Calculated properties

- BaTiS3 [P4mm]: HSE03 calculated band gap 0.1 eV [experimental value: BaTiS3 (hexagonal room-temperature phase, P63cm): band gap 0.3 eV (300 K, scanning tunnelling spectroscopy)]
- HfZrWC [No. 187]: PBEsol formation energy -0.2 eV per atom
- WMoO6 [P4/mmm]: r²SCAN volume 14 Å³ per atom
- Mn3Ni3Ge2 [No. 38]: PW91 density of states within about 0.2 eV of the Fermi level 0.934 states/eV per atom, spin polarisation near the Fermi level -10.67 %, largest spin moment on one atom 2.181 μB
- tin(II) bromide [No. 62]: LDA calculated smallest direct gap 2.309 eV [experimental value: band gap 3.4 eV]
- cadmium germanium nitride [No. 160]: MACE-MPA-0 (machine-learned potential) lowest optical phonon at the zone centre (negative if imaginary) 63.02 cm⁻¹
- Nb2WMoSe8 [No. 25], +1% biaxial strain in the (010) plane, other dimensions held: r²SCAN+D3(BJ) mean distance to the nearest neighbour 2.551 Å, shortest distance from Se to its first shell of neighbours 2.531 Å, longest distance from Se to its first shell of neighbours 2.614 Å
- BaSrZr2O6 [No. 123], -1% biaxial strain in the (001) plane: PBEsol lattice constant a 4.120 Å, lattice constant c 8.363 Å, density 5.888 g/cm³, mean distance to the nearest neighbour 2.235 Å, shortest distance from Sr to its first shell of neighbours 2.894 Å, longest distance from Sr to its first shell of neighbours 2.913 Å